First-principles data

compound & symmetry & case & functional & remark & result & lab value \\
\hline
FeSe4 & C2/m & cell parameters taken from RuSe4 & GGA-PBEsol & doubtful: the average over energy may be far from the value at the Fermi level itself, and can even change the other way & density of states within about 0.2 eV of the Fermi energy 0.263 states/eV per atom & - \\
C22H18O2 & P-1 & at 2 GPa & HSE06+D3(BJ) & - & calculated electronic band gap 2.99 eV & - \\
Ba2SrZr2TiO9 & P-3m1 & - & SevenNet-0 (machine-learned potential) & - & Hill shear modulus 87.88 GPa; VRH-averaged elastic modulus E 221.9 GPa; C11 272.2 GPa; C12 97.16 GPa; C13 99.60 GPa; C33 263.5 GPa & - \\
PbCuSeF & P4/nmm & - & GGA-PBEsol & doubtful & average electron effective mass 0.28 mₑ & - \\
Zn2SrO3 & Immm & - & GGA-PBEsol & - & harmonic mean of the directional hole effective masses 1.006 mₑ; Hill shear modulus 56.98 GPa; VRH-averaged elastic modulus E 149.2 GPa; ν_VRH 0.309; polycrystalline longitudinal elastic wave velocity vl 5.861 km/s & - \\
Ga2Cu4TiSc & P4/mmm & - & PBEsol+DMFT & - & largest paramagnetic-state d-shell local moment at long times 0.663 Bohr magnetons; largest instantaneous d-shell magnetic moment 1.751 Bohr magnetons; QP mass enhancement 1.404 & - \\
IrCo2Nb & Fm-3m & cell parameters taken from NbCo2Al & LAK & - & density of states within about 0.2 eV of the Fermi energy 0.877 states/eV per atom; average Fermi velocity 3.495 10⁵ m/s; spin polarization near the Fermi level -19.87 %; maximum local spin moment 2.072 Bohr magnetons & - \\
CdMgZn2Ca2Ba & R3m & - & GGA-PBEsol & - & density of states within about 0.2 eV of the Fermi energy 0.872 states/eV per atom; Hill shear modulus 10.82 GPa; VRH-averaged elastic modulus E 28.34 GPa; C11 54.17 GPa; C12 22.25 GPa; C13 19.53 GPa & - \\
TiCs2Br4I2 & Immm & - & DFT-LDA & - & calculated electronic band gap 1.01 eV & TiCs2Br4I2 (alloy, Fm-3m): optical gap = 1.13 eV (indirect optical onset) \\
ordered ZnSe0.2Te0.8 & Cm & uniaxially strained by +1% along [001] & TASK & - & calculated electronic band gap 2.40 eV & - \\
ordered InSe1.25S0.75 & Cm & Cm-ordered, unlike-pair fraction 52% & rVV10 & - & formation energy -0.40 eV/atom & - \\
Al6Ga2Mn & P-62c & - & HSE & doubtful: it includes the strain energy of another functional's geometry & formation energy 0.20 eV/atom & - \\
AlKTe2 & P42/m & - & SCAN+rVV10 & - & structural energy difference relative to the C2/c form 74.47 meV atom⁻¹ & - \\
ordered In0.5Ga0.5As & P3m1 & - & OFR2 & - & formation energy -0.31 eV/atom & - \\
Zn5MgSe2Te4 & P3m1 & - & AM05 & - & average electron effective mass 0.11 mₑ & - \\
B5PAs3Sb & R3m & - & TASK & - & harmonic mean of the directional hole effective masses 0.244 mₑ & - \\
RbHSe & P21/m & - & PET-MAD-S 1.6 (machine-learned potential) & - & bulk modulus 12 GPa & - \\
CCl3F3Ge & C2/m & +2% uniaxial strain along [100] & HSE06+D3 & - & calculated electronic band gap 6.47 eV & - \\
orthorhombic InLaO3 & Pnma & +2.4% (001) biaxial strain, out-of-plane dimension fixed & GGA-PBEsol & - & strain energy Es 15.21 meV atom⁻¹; average in-plane stress (tensile positive) 7.237 GPa & - \\
SnTlFe6 & P4/mmm & cell parameters taken from Fe6AlSn & GGA-PBEsol & - & mean distance to the closest neighbouring atom 2.498 Å; average nearest-neighbor distance at the 8-coordinate Tl site 2.528 Å & - \\
Ag3SO4F & P-43m & -1.2% biaxial strain parallel to (001) & PBEsol+D3(BJ) & - & calculated electronic band gap 0.62 eV & - \\
VTaNb2Si4Sb4 & I4mm & - & PET-OMat-S (machine-learned potential) & - & formation energy -0.34 eV/atom & - \\
GaSc4YN6 & P3m1 & - & evGW0@r²SCAN & - & calculated smallest direct gap 2.156 eV & - \\
Ca4Ni4Al & C2/m & +1.5% biaxial strain in the (010) plane, other dimensions held & HSE & - & calculated electronic band gap 0.00 eV & - \\
SrYZn2Ga2 & P-3m1 & - & MS1 & - & density of states within about 0.2 eV of the Fermi energy 0.386 states/eV per atom & - \\
ZnWO4 & P2/c & +1% biaxial strain in the (010) plane & HSE & - & calculated smallest direct gap 4.505 eV; strain energy Es 1.782 meV atom⁻¹; average in-plane stress (tensile positive) 2.648 GPa & - \\
TaHfSi2C4 & P3m1 & - & PET-OMat-S (machine-learned potential) & - & bulk modulus 179 GPa & - \\
stannite-type HgCu2SiTe4 & - & at 4 GPa & GGA-PBEsol & doubtful: the gap is so narrow that the bands may be crossed or inverted & calculated electronic band gap 0.12 eV & - \\
GaCo6Cu5 & Cmmm & - & HSEsol & doubtful: it relaxed to a cell whose proportions differ from the given one's by over 8% & density of states within about 0.4 eV of the Fermi energy 0.262 states/eV per atom; spin polarization near the Fermi level -19.05 %; maximum local spin moment 2.156 Bohr magnetons & - \\
Ca4H6BrCl & C2/m & +3% [010] uniaxial strain, lateral dimensions fixed & HSE & - & mean distance to the closest neighbouring atom 2.433 Å; distance from chlorine to the closest atom in its first coordination shell 3.036 Å; distance from chlorine to the furthest atom in its first coordination sphere 3.345 Å & - \\
Cu3Co5 & R-3m & +2.25% biaxial strain parallel to (0001) & GGA-PBEsol & - & magnetic moment per atom 1.06 μB per atom & - \\
ZnCd2Mg2Se5 & Imm2 & - & r²SCAN & - & calculated electronic band gap 1.90 eV & - \\